Computed values

When Sc2PbTe4 in R-3m is calculated with rVV10 (remark: without LO-TO splitting), the top optical phonon is 223 cm⁻¹. We ran DFT (PBE) on CaBa2TeO6 in Fm-3m (pressure: 3 GPa) (remark: without LO-TO splitting) and found that its top optical phonon is 726 cm⁻¹. When CaBa2TeO6 (Fm-3m) at ambient pressure is measured, the highest zone-centre phonon is 748 cm⁻¹ (powder, Raman). We ran PET-OMat-S (machine-learned potential) on Th2Pd in I4/mcm (remark: without LO-TO splitting) and found that its top optical phonon is 142 cm⁻¹. When InY2N3 in Immm is calculated with DFT (PBE) (remark: without LO-TO splitting), the top optical phonon is 491 cm⁻¹.